Computed values

formula & symmetry & case & theory & calculated smallest direct gap [eV] & measured \\
\hline
ordered Sn$_{0.5}$Si$_{0.5}$O$_{2}$ & #31 & (100) surface plane, 4.4 Å slab & HSE06@PBE & 1.403 & - \\
zincblende MgTe & - & (110) surface plane, 11.5 Å slab & HSE06@PBE & 3.206 & bulk MgTe (F-43m): band gap 3.6 eV \\
In$_{2}$Al$_{2}$PAs$_{3}$ & #8 & (010) surface plane, 10.2 Å slab & LDA & 1.125 & - \\
ordered Mg$_{0.5}$Zn$_{0.5}$Se & #156 & (11$\bar{2}$0) surface plane, 6.1 Å slab & PBE+D4 & 2.515 & - \\